With DSH, we obtain for rhombohedral Al4C3 (uniaxial strain ∥ [1-100]: -0.5%) a calculated lowest direct bandgap of 3.065 eV.
Calculations on SiO2 [P6322] (+3.38% shear strain between [11-20] and [1-100]) with HSE06 yield a calculated lowest direct bandgap of 7.335 eV, an E_strain of 1.849 meV/atom and a shear component of the stress tensor of 1.269 GPa. Measurements on unstrained SiO2 (P42/mnm) find an optical gap of 8.75 eV (single crystal, 290 K, optical absorption threshold).
Calculations on Ag2Se [Cmcm] with evGW0@r2SCAN yield a calculated lowest direct bandgap of 1.214 eV. As measured, Ag2Se (P212121) has a band gap of 0.2 eV (polycrystal).
With DD-r2SCANH, we obtain for wurtzite BeTe [P63mc] a calculated lowest direct bandgap of 3.889 eV. In experiments on BeTe (F-43m), the smallest direct gap is 4.1 eV (298 K).
With DD-r2SCANH+SOC, we obtain for ordered KTa0.5Nb0.5O3 [Imm2] (biaxially strained by +2% in the (010) plane, cell otherwise fixed) a calculated lowest direct bandgap of 4.481 eV.
With PBEsol+D3(BJ), we obtain for InSiCN [P3m1] a calculated lowest direct bandgap of 1.540 eV.
Calculations on V2CdO6 [C2/m] with DD-RSH-CAM yield a calculated lowest direct bandgap of 5.606 eV.
With r2SCAN+D3(BJ), we obtain for K2SbO3F [I4mm] a calculated lowest direct bandgap of 2.356 eV.
Calculations on Na3AsSe4 [I-43m] (keeping the Na3PSe4 lattice) with r²SCAN yield a calculated lowest direct bandgap of 0.863 eV.
Calculations on zinc-blende BP [F-43m] with WC yield a calculated lowest direct bandgap of 3.396 eV. Experimentally, BP (F-43m) has a smallest direct gap of 4.25 eV (film, photo- and electroreflectance).
Calculations on Sn3Ge3Se2Te4 [Cm] (1.5 GPa) with r2SCAN+rVV10 yield a calculated lowest direct bandgap of 0.391 eV.
Calculations on BaSeI [Immm] (on the lattice of BaTeI) with HSE06 yield a calculated lowest direct bandgap of 3.134 eV.
Calculations on Li2SiSe3 [Cc] with r²SCAN yield a calculated lowest direct bandgap of 3.068 eV.
With PBEsol0, we obtain for GaIn2N3 [P-3m1] a calculated lowest direct bandgap of 2.168 eV.
With HSE06, we obtain for Al4InN2P3 [R3m] (biaxially strained by +3% in the (10-10) plane) a calculated lowest direct bandgap of 0.151 eV, an E_strain of 20.51 meV/atom and a mean in-plane stress σ_∥ (positive = tensile) of 6.216 GPa.
With HSE06, we obtain for Sn2Cd2SSe3 [R3m] a calculated lowest direct bandgap of 0.615 eV and a directionally averaged hole effective mass (harmonic mean) of 0.354 m_0.
With HSE06, we obtain for AgPN2 [I-42d] a calculated lowest direct bandgap of 4.196 eV.
Calculations on Cu2SiS2Te [Imm2] with HSEsol yield a calculated lowest direct bandgap of 1.876 eV.
Calculations on ScSbO4 [Cmmm] (biaxially strained by -3% in the (010) plane) with LDA yield a calculated lowest direct bandgap of 1.946 eV.
Calculations on ordered Hf0.6Zr0.4S0.2Se1.8 [P3m1] with vdW-DF2 yield a calculated lowest direct bandgap of 1.100 eV.
Calculations on K4GaBr5 [I4] with r2SCAN0 yield a calculated lowest direct bandgap of 5.282 eV.
With PBEsol, we obtain for NbNa2O3F [I4mm] a calculated lowest direct bandgap of 2.635 eV.
Calculations on TaAg3SSe3 [R3m] (biaxially strained by -2.25% in the (0001) plane, cell otherwise fixed) with DD-RSH-CAM yield a calculated lowest direct bandgap of 3.608 eV.
With r²SCAN, we obtain for Ta2MgO6 [C2/m] a calculated lowest direct bandgap of 5.032 eV. In experiments on Ta2MgO6 (P42/mnm), the band gap is 4.28 eV (absorption edge in optical transmission).